Computed values

TlMnTiCl6 [Cc] by r2SCAN+U+rVV10 -> V/N 28 A^3/atom
Li2(SH)(SeH) [Pm, #6] by DFT-r2SCAN -> V/N 17 A^3/atom
Hf2ZrIrAg2Al3 [Amm2, #38] by DFT-r2SCAN -> V/N 18 A^3/atom
RbLaHg2Br8 [P-1, #2] by r2SCAN+rVV10 -> V/N 35 A^3/atom
MgNiGe2O6 [C2/c, #15] by r2SCAN+U -> V/N 11 A^3/atom
BaSn2Te3 [C2/c, #15] by r2SCAN+rVV10 -> V/N 36 A^3/atom
Bi2FePdO6 [P21/c, #14] by r2SCAN+U -> V/N 12 A^3/atom
Li4NiV3(PO4)4 [Pm, #6] by r2SCAN+U -> V/N 10 A^3/atom
K6Si2O7 [P21/c, #14] by DFT-r2SCAN -> V/N 17 A^3/atom; vs observed: volume = 17.05 Å³/atom (diffraction)
Rb3Cd4F12 [Im-3m, #229] by DFT-r2SCAN -> V/N 17 A^3/atom
CsAg2TcCl8 [P-1, #2] by r2SCAN+rVV10 -> V/N 27 A^3/atom
SrCd(SeO3)2 [P21/c, #14] by DFT-r2SCAN -> V/N 16 A^3/atom; vs observed: volume = 16.25 Å³/atom (273 K, diffraction)